{"compound": "C4H10Sb", "space_group": "P-1", "method": "r2SCAN+rVV10", "volume [Å3/atom]": 9.7}
{"compound": "orthorhombic ScSn3", "space_group": "Cmcm", "method": "r²SCAN", "volume [Å3/atom]": 24.7}
{"compound": "tetragonal Mg3Pt12In", "space_group": "P4/mmm", "method": "r²SCAN", "volume [Å3/atom]": 15.4}
{"compound": "triclinic BaHf15O31", "space_group": "P1", "method": "r²SCAN", "volume [Å3/atom]": 11.6}
{"compound": "monoclinic TlAgHgTe2", "space_group": "C2/m", "method": "r2SCAN+rVV10", "volume [Å3/atom]": 30.7}
{"compound": "BaRhTaO6", "space_group": "P312", "method": "r²SCAN", "volume [Å3/atom]": 15.4}
{"compound": "Ba3Sr3InGa2", "space_group": "P-62m", "method": "r²SCAN", "volume [Å3/atom]": 40.6}
{"compound": "tetragonal NaPm(SeO4)2", "space_group": "I-4m2", "method": "r²SCAN", "volume [Å3/atom]": 13.9}
{"compound": "CaAu2P4", "space_group": "Fddd", "method": "r²SCAN", "volume [Å3/atom]": 21.6}
{"compound": "triclinic SrCuH2F8", "space_group": "P-1", "method": "r²SCAN", "volume [Å3/atom]": 11.5}
{"compound": "orthorhombic K2Na(CO3)(HCO3)·2H2O", "space_group": "Pnma", "method": "r2SCAN+rVV10", "volume [Å3/atom]": 11.2}
{"compound": "orthorhombic Ti4Ru3Rh", "space_group": "Pmmm", "method": "r²SCAN", "volume [Å3/atom]": 14.5}
{"compound": "Mn2NbSi", "space_group": "Fm-3m", "method": "r²SCAN", "volume [Å3/atom]": 14.0}
{"compound": "monoclinic Ba3Sr2Ca2", "space_group": "C2/m", "method": "r²SCAN", "volume [Å3/atom]": 57.1}
{"compound": "tetragonal MnPt5Zn4", "space_group": "P4/mmm", "method": "r²SCAN", "volume [Å3/atom]": 14.3}
{"compound": "cubic PtAsS", "space_group": "P213", "method": "r²SCAN", "volume [Å3/atom]": 17.9}
{"compound": "orthorhombic KSF5", "space_group": "Pnma", "method": "r²SCAN", "volume [Å3/atom]": 14.9}
{"compound": "monoclinic Ba4PIBr2", "space_group": "P2/m", "method": "r2SCAN+rVV10", "volume [Å3/atom]": 37.2}
{"compound": "NaCrTiO4", "space_group": "Imma", "method": "r2SCAN+U", "volume [Å3/atom]": 11.3}
{"compound": "SrIn2I8", "space_group": "C2/m", "method": "r2SCAN+rVV10", "volume [Å3/atom]": 45.1}
{"compound": "tetragonal Sc2ZnGa", "space_group": "P4/mmm", "method": "r²SCAN", "volume [Å3/atom]": 18.5}
{"compound": "natrochalcite (NaCu2H3S2O10)", "method": "r2SCAN+U", "volume [Å3/atom]": 9.9}
{"compound": "A-type Pr2O3", "space_group": "P-3m1", "method": "r²SCAN", "volume [Å3/atom]": 16.0, "lab value": "Pr2O3 (P321): volume = 15.40 Å³/atom (diffraction)"}
{"compound": "orthorhombic MnFeB2", "space_group": "Amm2", "method": "r²SCAN", "volume [Å3/atom]": 8.3}
{"compound": "rhombohedral Sc2AgZn16", "space_group": "R3m", "method": "r²SCAN", "volume [Å3/atom]": 15.1}
{"compound": "CuAg6Zn5", "space_group": "Immm", "method": "r²SCAN", "volume [Å3/atom]": 15.3}
{"compound": "monoclinic Zr3Pd4Cu2", "space_group": "C2/m", "method": "r²SCAN", "volume [Å3/atom]": 16.6}
{"compound": "rhombohedral Ba7In(BO3)6", "space_group": "R-3", "method": "r²SCAN", "volume [Å3/atom]": 15.1}
{"compound": "AcAgSeS", "space_group": "R-3m", "method": "r2SCAN+rVV10", "volume [Å3/atom]": 27.0}
{"compound": "NbRuPd2", "space_group": "P4/mmm", "method": "r²SCAN", "volume [Å3/atom]": 14.9}
{"compound": "hexagonal Sc2GeC", "space_group": "P63/mmc", "method": "r²SCAN", "volume [Å3/atom]": 16.6}
{"compound": "tetragonal Mg2IrH5", "space_group": "I4mm", "method": "r²SCAN", "volume [Å3/atom]": 9.1}